At the r2SCAN with independent particles and HSE06's gap, at long wavelengths level, Bi2(SO4)3 in C2/c shows a long-wavelength birefringence in the independent-particle approximation of 0.056 and a static refractive index in the independent-particle approximation of 1.75.
According to r2SCAN, tetragonal Rh4SrSi3 in P4/mmm, tetragonal has a mass per unit volume of 7.29 g/cm^3, an E_compound − E_competing phases of 28 meV/atom, a cohesive energy (E_coh) of 5.60 eV per atom and a DOS at the Fermi level of 0.34 per eV per atom.
At the r2SCAN level, monoclinic DyNaO2 in C2/c, monoclinic shows a lattice thermal conductivity along the a axis at room temperature from the Boltzmann transport equation with r2SCAN of 4.93 W/(m·K), a b-axis lattice thermal conductivity at room temperature from the Boltzmann transport equation with r2SCAN of 4.64 W/(m·K), a κ_L along c at room temperature (r2SCAN-BTE) of 5.88 W/(m·K), a phonon mean free path at 50% cumulative lattice thermal conductivity at room temperature (BTE, r2SCAN) of 40.5 nm, a lattice contribution to the thermal conductivity at room temperature (directional average, single isotope per element, r2SCAN + BTE) of 4.90 W/(m·K) and a Γ_4ph/Γ_total of heat-carrying phonons (r2SCAN, 300 K) of 15.1 %.
At the r2SCAN level, tetragonal Cu3La4Sb8 in I-42m, tetragonal shows a net magnetization of 0.0 μ_B/atom.
At the HSE06 level, defect chalcopyrite Ga2ZnS4 in I-4, tetragonal (temperature: 300) shows a lattice thermal conductivity along the most conductive direction at room temperature from the Boltzmann transport equation with HSE06 of 18.94 W/(m·K), a mean phonon thermal conductivity κ_ph at room temperature for isotopically pure material (Boltzmann transport, HSE06) of 16.03 W/(m·K), a four-phonon scattering fraction for heat-carrying phonons at room temperature (BTE, HSE06) of 8.1 %, a Λ at κ_cum/κ_L = 0.5 (HSE06 phonon BTE, 300 K) of 179.1 nm, a κ_lat (a axis, 300 K, HSE06 BTE) of 13.78 W/(m·K) and a κ_L along b at room temperature (BTE, HSE06) of 13.78 W/(m·K).
At the HSE06 level, trigonal Hf5K4O12 in P-3m1, trigonal shows a theoretical direct gap E_g^dir of 4.73 eV and a theoretical E_g^SOC of 4.73 eV.
At the r2SCAN+rVV10 level, rhombohedral Ga3PSe3 in R3m, rhombohedral shows a heat of formation of -0.6 eV per atom.
According to r2SCAN, hexagonal ZnMg2BN3 in P6_3/mmc, hexagonal has a heat of formation of -0.9 eV per atom.
According to r2SCAN, tetragonal Sn3Sr5 in I4/mcm, tetragonal (remark: only rough, in a semimetal) has an intermediate principal plasma energy normalized to the largest of 1.
As measured, TaAlO4 (C2/m) has a thermal conductivity of 3.9 W/(m K) (polycrystal, 94.5% dense, 298 K, laser flash with DSC heat capacity). According to Boltzmann equation in r2SCAN, alumotantite (TaAlO4) has a coherence fraction κ_C/(κ_P + κ_C) at room temperature from r2SCAN BTE calculations of 5.55 %, an anisotropy factor κ_lat(max)/κ_lat(min) at room temperature from the BTE with the r2SCAN meta-GGA of 2.04, a smallest eigenvalue of the κ_L tensor at room temperature (r2SCAN-BTE) of 6.91 W/(m·K), a ⟨Γ/ω⟩ (phonon BTE, r2SCAN, 300 K) of 1.23 % and a κ_l,avg at room temperature (r²SCAN) of 11.21 W/(m·K).
According to r2SCAN+U, tetragonal NiGeTeO6 in P4_2nm, tetragonal (temperature: 300) (remark: without scattering by spins) has a lattice thermal conductivity along the most conductive direction at room temperature (BTE, r2SCAN+U) of 29.16 W/(m·K), a directionally averaged isotopically pure lattice thermal conductivity κ_lat at room temperature from the Boltzmann transport equation with r²SCAN+U of 27.10 W/(m·K), an a-axis lattice thermal conductivity κ_lat at room temperature (r2SCAN+U, phonon BTE) of 24.72 W/(m·K), a lattice thermal conductivity along the b axis at room temperature (BTE, r2SCAN+U) of 24.72 W/(m·K) and a r²SCAN+U Boltzmann transport lattice thermal conductivity κ_lat along [001] at room temperature of 29.16 W/(m·K).
According to r2SCAN, rhombohedral NpNd6O12 in R-3, rhombohedral (remark: 4f levels left out) has a theoretical Kane energy at the minimum direct band gap of 0.00 eV.
At the r2SCAN with the gap of HSE06, with independent particles level, chalcopyrite LiGaTe2 in I-42d shows a max. principal RI (λ = 1550 nm) of 2.64.
According to r2SCAN, CaBe2Ge2-type Pd2SrSb2 has an imaginary part of the interband dielectric function averaged over 800–2500 nm of 34.9, a mean absorption cross section per unit volume of a small sphere in water at wavelengths from 700 to 1350 nm of 5.9 μm² per μm³ and a mean absorption cross section per unit volume of a small sphere in water at wavelengths from 400 to 700 nm of 30.3 μm² per μm³.
According to r2SCAN, SmMoO4F in P21/c has a heat of formation of -3.1 eV per atom.
At the r2SCAN+rVV10 level, the (010) surface of TiGeTe4 in Cmc21 shows an IP of 4.8 eV.